DFT results

When interstitial Li in Cu2HgSnSe2S2 (C2) is calculated with a hydrogen-like model (on r²SCAN's band mass) (remark: a hydrogen-like estimate), the defect's donor level, below the conduction-band bottom is 0.00 eV and the defect's deepest level, from the nearer band edge is 0.00 eV.
When a (111)-oriented surface of ZrPt intermetallic (No. 63) is calculated with r²SCAN+rVV10, the surface energy is 1.91 J/m2.
We ran r2SCAN meta-GGA on neutral V_Hf in ordered Hf₀.₈₇₅Ti₀.₁₂₅O₂ (No. 3) and found that its change of the net moment by a vacancy is 0.00 μB.
We ran r2SCAN meta-GGA on the scandium rhodium silicide ScRh₂Si (No. 63) and found that its net magnetic moment is 0.00 μB/atom.
When Zr₃Ru intermetallic (No. 123) is calculated with r2SCAN meta-GGA, the shear modulus is 59 GPa and the Young's modulus is 152 GPa.
When the iron germanide Fe₃Ge (No. 221) is calculated with r2SCAN meta-GGA, the calculated band gap is 0.00 eV.
We ran r²SCAN+rVV10 on the (001) surface of BiZr2O2 (I4/mmm) and found that its work function is 5.12 eV.
When CsNi(SCN)3 (P21/c) is measured, the volume is 20.97 Å³/atom (293 K, diffraction). When CsNi(SCN)₃ (No. 14) is calculated with r²SCAN+rVV10, the volume is 20.3 Å³/atom.
We ran r2SCAN meta-GGA on cubic antiperovskite Sr₃AsN and found that its volume is 26.3 Å³/atom.
When In₄Se₃S₂ (No. 12) is calculated with HSEsol, the calculated band gap is 0.00 eV.
When the yttrium nickel germanide Y₁₂Ni₆Ge (No. 204) is calculated with r2SCAN meta-GGA, the bulk modulus is 60 GPa.
When TiNb2B4 (Immm) is calculated with r2SCAN meta-GGA, the volume is 10.2 Å³/atom.
When CaAg2Se2 (P-3m1) is calculated with r²SCAN+rVV10, the bulk modulus is 60 GPa.
We ran r²SCAN+U on LiCr(CO₃)₂ (No. 148) and found that its bulk modulus is 84 GPa.
We ran r2SCAN meta-GGA on the SrZrSi₂O₇(110) surface (No. 14) and found that its surface energy is 1.23 J/m2.
We ran r²SCAN+rVV10 on the pyrite-type zinc diselenide(210) surface (No. 205) and found that its surface energy is 0.45 J/m2.